Simulation summary

HSE run on Sr2Cu2CoO2S2 (I4/mmm, no. 139) finished: total magnetic moment per atom = 0.30 Bohr magnetons per atom
r2SCAN+SOC run on Co2AlSi (Fm-3m) finished: total magnetic moment per atom = 0.31 Bohr magnetons per atom
WC run on L12 PtNi3 (Pm-3m), +2% biaxial strain in the (110) plane, other dimensions held finished: total magnetic moment per atom = 0.61 Bohr magnetons per atom [observed: unstrained PtNi3 (Cu3Au type (L1_2), ordered, Pm-3m): saturation moment per atom = 0.38 μB (annealed, ordered; extrapolated to 0 K)]
MS2 run on CsCl-type TiCo finished: total magnetic moment per atom = 0.47 Bohr magnetons per atom
r2SCAN+rVV10 run on TiV2CN2 (P3m1, no. 156) finished: total magnetic moment per atom = 0.26 Bohr magnetons per atom
r²SCAN run on Zr5Cr (P4/mmm, no. 123) finished: total magnetic moment per atom = 0.45 Bohr magnetons per atom
PBEsol+U run on Gd3ZrO (P-4m2) finished: total magnetic moment per atom = 0.00 Bohr magnetons per atom
GGA-PBEsol run on Nb3Ru6MnFe2 (Immm, no. 71) finished: total magnetic moment per atom = 1.09 Bohr magnetons per atom
LDA (VWN) run on Fe6SiGe2 (P-62m) finished: total magnetic moment per atom = 1.30 Bohr magnetons per atom
rVV10 run on TiMnTe4 (P-3m1, no. 164), P = 2 GPa finished: total magnetic moment per atom = 0.45 Bohr magnetons per atom
optB88-vdW run on Fe2NiGa inverse Heusler alloy finished: total magnetic moment per atom = 1.19 Bohr magnetons per atom [observed: saturation moment per atom = 1.222 μB (inverse Heusler, Hg2CuTi type, SQUID magnetometry)]
GGA-PBEsol run on FeN4 (P-1, no. 2), -3% (001) biaxial strain finished: total magnetic moment per atom = 0.03 Bohr magnetons per atom
GGA-PBEsol run on D019 Fe3Sn, uniaxial ε_[1-100] = +1%, ε_⊥ = 0 finished: total magnetic moment per atom = 1.66 Bohr magnetons per atom [observed: unstrained Fe3Sn (P63/mmc): saturation moment per atom = 1.7 μB (single crystal, 2 K, SQUID magnetometry)]
GGA-PBEsol run on CoPdNi4 (Cmmm), +2.25% biaxial strain in the (001) plane, other dimensions held finished: total magnetic moment per atom = 0.81 Bohr magnetons per atom
GGA-PBEsol run on PrMnSi (P4/nmm, no. 129) finished: total magnetic moment per atom = 1.29 Bohr magnetons per atom
DFT-LDA run on MgCeSn (I4/mmm, no. 139), +3% biaxial strain in (100), no Poisson relaxation finished: total magnetic moment per atom = 0.29 Bohr magnetons per atom